DFT results

| crystal | space group | case | expt. | theory | remark | volume per atom [Å³/atom] |
|---|---|---|---|---|---|---|
| SrTiB4 | P6/mmm | - | - | SOGGA | - | 10.6 |
| TiZrVTe6 | Cm | (001)-plane biaxial strain: +0.8% | - | r2SCAN+rVV10 | - | 28.5 |
| Cr2PdTe6 | P-31m | +0.5% [11-20] uniaxial strain | - | rev-vdW-DF2 | - | 25.2 |
| CdSn4Se5 | I4/m | (001)-plane biaxial strain: -1.5% | - | rMS-RPBEl | doubtful: the cells may differ in a second way, such as a distortion that only some of them made, so their differences needn't come from the stated change | 26.4 |
| PtCo3Ga4 | R3 | FM | - | r2SCAN | - | 13.0 |
| Zr3Ti3N | P1 | at a pressure of 6 GPa | - | MACE-MPA-0 (machine-learned potential) | - | 17.3 |
| MnCd2Bi3S6 | C2/m | - | - | PBEsol | not the ground state | 23.6 |
| Hf5Cd4Al | P4/mmm | - | - | PBEsol | - | 19.7 |
| MgCd3Zn2Te6 | P3m1 | - | - | PBEsol | - | 32.0 |
| AgNiI4 | C2 | - | - | PBEsol | - | 33.6 |
| potassium niobate | Pm-3m | - | KNbO3 (P4mm): volume 12.98 Å³/atom (diffraction) | SCAN | - | 12.7 |
| CeBiTe | P4/nmm | (100)-plane biaxial strain: -3% | - | PBEsol | - | 28.7 |
| V2Cu5Ni | P-4m2 | - | - | LDA | - | 11.3 |
| PtPd2NiGe4 | Pm | +1.5% uniaxial strain along [001] | - | r2SCAN | - | 15.6 |
| CoGaAl2 | Cmcm | - | - | r2SCAN+rVV10 | - | 13.7 |
| PbNb6Se16 | Amm2 | - | - | SevenNet-l3i5 (machine-learned potential) | - | 27.1 |